DFT results

WMoSe4 (space group P-6m2) by HSEsol → calculated Eg^dir 1.723 eV [observed: WMoSe4 (alloy, P63/mmc): smallest direct gap 1.56 eV (optical absorption at room temperature)]
trigonal Sc3C2F (space group P-3m1) by DFT (r2SCAN) → calculated Eg^dir 0.736 eV
hexagonal AlBN2 (space group P-6m2) by hybrid DFT (HSE06) → calculated Eg^dir 3.325 eV
tetragonal trizinc diphosphide, +1% (100) biaxial strain by mBJ → calculated Eg^dir 1.246 eV [observed: unstrained Zn3P2 (P42/nmc): band gap 1.5 eV (300 K, direct)]
Pt2SSe3, 2D sheet by DFT (PBEsol) → calculated Eg^dir 1.569 eV
cubic GaCs3Cl6 (space group Fm-3m) by HSE06@PBE → calculated Eg^dir 5.201 eV
trigonal AlGa2Sb3 (space group P3m1) by DFT (PBEsol) → calculated Eg^dir 0.206 eV
monoclinic In2CdSe2Te2 (space group C2), uniaxial strain ∥ [100]: +3% by hybrid DFT (HSE06) → calculated Eg^dir 1.368 eV
ScLaAl2O6 (space group P-3m1) by GW (G₀W₀@PBE) → calculated Eg^dir 5.508 eV
rhombohedral Cd2AsBr (space group R3m), lattice fixed to that of Cd2AsI by PBE0 → calculated Eg^dir 0.204 eV
Bi2SeTe2 (space group R3m) by r2SCAN0 → calculated Eg^dir 1.485 eV [observed: Bi2SeTe2 (kawazulite, rhombohedral tetradymite-type, R-3m): band gap 0.3 eV (single crystal, 295 K, infrared reflectance with Kramers-Kronig analysis)]
HfPtS4 (space group P2/m) by hybrid DFT (HSE06) → calculated Eg^dir 1.862 eV
tetragonal ZrHfC2O8 (space group I-4m2) by DFT (PBEsol) → calculated Eg^dir 4.621 eV
cubic Al3GaN4 (space group P-43m), -1% (001) biaxial strain by DFT (PBEsol) → calculated Eg^dir 3.261 eV [observed: Al0.75Ga0.25N (alloy, wurtzite, P63mc): band gap 5.25 eV (film, 300 K, deep-UV photoluminescence)]
monoclinic GaAlIn2As4 (space group Pm) by rSCAN → calculated Eg^dir 0.356 eV
InGaAlN3 (space group Cm), -1.5% biaxial strain in the (001) plane, other dimensions held by PBE0@PBE → calculated Eg^dir 3.257 eV
rhombohedral SnHfZn2O6 (space group R3), [0001]–[11-20] shear strain: +4.5% by HSE06@PBE → calculated Eg^dir 4.270 eV
orthorhombic In3P2As (space group Imm2) by GW (G₀W₀@PBE) → calculated Eg^dir 0.735 eV
trigonal Ga4Se3S (space group P3m1) by PBE+rVV10L → calculated Eg^dir 0.902 eV
trigonal GaScN2 (space group P3m1) by GW (G₀W₀@LDA) → calculated Eg^dir 3.305 eV
MgSO4 (space group Cmcm) by HSE06@PBE → calculated Eg^dir 7.947 eV
hafnium(IV) selenide, 2D sheet by hybrid DFT (HSE06) → calculated Eg^dir 2.237 eV
Mg3As2 (space group Pn-3m) by DFT-LDA → calculated Eg^dir 0.633 eV [observed: Mg3As2 (cubic, Ia-3): band gap 2.6 eV]
tetragonal AlGa2ScN4 (space group P-42m), +1% (001) biaxial strain by HSEsol → calculated Eg^dir 4.119 eV